DFT results

Nb2BC (space group Amm2), constrained to the V2BC lattice
functional: hybrid DFT (HSE06)
theoretical bandgap: 0.00 eV

CaPtSe6 (space group P-1)
functional: HSEsol
theoretical bandgap: 0.86 eV

BaIr (space group R-3m)
functional: hybrid DFT (HSE06)
theoretical bandgap: 0.00 eV

TaNbCr4 (space group I-4m2)
functional: HSE12s
theoretical bandgap: 0.00 eV

antimony pentoxide (space group Fdd2)
functional: CAM-B3LYP+SOC
theoretical bandgap: 5.68 eV
lab value: Sb2O5 (phase not stated): band gap = 3.0 eV (anodic passive film on the metal)

spinel magnesium orthogermanate, under uniaxial strain of -1.5% in the [001] direction
functional: HISS
theoretical bandgap: 6.66 eV
lab value: Mg2GeO4 (spinel, Fd-3m): optical gap = 5.1 eV (film, spectroscopic ellipsometry)

Hg3SSe2 (space group P3m1)
functional: SOGGA
theoretical bandgap: 0.00 eV

TlBiSe2 (space group R3m)
functional: BEEF-vdW
theoretical bandgap: 0.58 eV

YScPt4Zn6 (space group Immm)
functional: hybrid DFT (HSE06)
theoretical bandgap: 0.00 eV

NiSn (space group P6_3/mmc)
functional: hybrid DFT (HSE06)
theoretical bandgap: 0.00 eV

CdHgS2 (space group Pmc2_1)
functional: evGW@r²SCAN
theoretical bandgap: 1.08 eV

Y4BiAsO4 (space group Cmmm)
functional: DFT (r2SCAN)
theoretical bandgap: 0.00 eV

LaCeIr2Ga6 (space group Amm2)
functional: HISS
theoretical bandgap: 0.00 eV

CsRb2Bi3Te2SSe3 (space group Cm)
functional: hybrid DFT (HSE06)
theoretical bandgap: 1.63 eV

Li2MgCdSb2 (space group P-4m2)
functional: DFT (r2SCAN)
theoretical bandgap: 1.40 eV

K5H4Br (space group Immm), constrained to the K5H4Cl lattice
functional: r²SCANh
theoretical bandgap: 4.69 eV

In2AlGaN3Sb (space group Pm)
functional: DFT (r2SCAN)
theoretical bandgap: 0.00 eV

rock-salt CaTe (space group Fm-3m), +4.5% biaxial strain in the (110) plane
functional: hybrid DFT (HSE06)
theoretical bandgap: 2.24 eV
lab value: unstrained CaTe (Fm-3m): optical gap = 4.1 eV

MnAlIn (space group Imma)
functional: HSE03
remark: not the ground state
theoretical bandgap: 0.00 eV

TiTa2Nb3 (space group P4/mmm), +1.5% uniaxial strain along [110]
functional: DFT (r2SCAN)
theoretical bandgap: 0.00 eV

K4Na2Li2TeSe3 (space group Fmm2)
functional: hybrid DFT (HSE06)
theoretical bandgap: 3.14 eV

TiAg3Se4 (space group P-43m)
functional: DFT (r2SCAN)
theoretical bandgap: 0.00 eV

HfZr3 (space group Pmm2)
functional: DFT (LDA)
theoretical bandgap: 0.00 eV

InAl3Te4 (space group P63mc)
functional: DD-RSH-CAM
theoretical bandgap: 1.55 eV